With r2SCAN+rVV10, we obtain for La2BiTaO7 (Cmcm) a me* of 0.67 mₑ.
Calculations on CsTaWN4 (R-3m) with the RPA on formation and cohesion (on r2SCAN's orbitals) yield a RPA-calculated E_form of -0.61 eV per atom.
Calculations on Pr4MgNi (111) (F-43m) (ISPIN = 1) with r²SCAN yield a surface energy of 0.91 J m-2.
With RPBE, we obtain for Ta2O5 (20-1) (C2/m) an E_ads(H) from RPBE of 1.16 eV.
With r²SCAN, we obtain for Sr4YO4N (I4/m) a net magnetization of 0.00 Bohr magnetons per atom.
With r2SCAN+rVV10, we obtain for MgAl2S4 (P4_122) an E_form of -1.39 eV per atom.
Calculations on Ta2NbC2Sb (P6_3/mmc) with r²SCAN yield a theoretical density of 11.78 g/cm³, a cohesive energy of 7.02 eV per atom and a N(EF) of 0.576 per eV per atom.
As measured, Ba2In2O5 (Ima2) has an optical gap of 2.94 eV (at an unstated temperature, by diffuse reflectance spectroscopy, on a polycrystal). Calculations on orthorhombic Ba2In2O5 with HSE yield a calculated direct band gap of 2.19 eV and a calculated band gap in the presence of spin-orbit coupling of 2.19 eV.
With r²SCAN, we obtain for Ti3Fe2Hg2 (I4/mmm) a K0 of 106 GPa.
With r2SCAN+U, we obtain for KFeSi3O8 (P3) a modulus of elasticity in shear of 23 GPa and a Young's modulus E of 59 GPa.
Calculations on AgAu2TaTe4 (P-42m) with r2SCAN+rVV10 yield a theoretical density of 8.07 g/cm³, an E_compound − E_competing phases of 9 meV atom⁻¹ and a cohesive energy of 3.80 eV per atom.
Calculations on Yb2ScTaO6 (P2_1/c) with r²SCAN yield an E_form of -3.48 eV per atom.
Calculations on CsBaTa3Ru8In2Sn5 (Pmm2) with r2SCAN+rVV10 yield an E_compound − E_competing phases of 81 meV atom⁻¹.
Calculations on the (010) surface of NaB13C2 (Imma) with r²SCAN yield an ionization energy of 2.67 eV.
With r2SCAN+rVV10, we obtain for MgCdS2 (R-3m) a calculated E_gap of 1.95 eV.
Calculations on Sc2Nb3Si4 (P21/c) with r²SCAN yield an atomic volume of 16.8 Å³ per atom.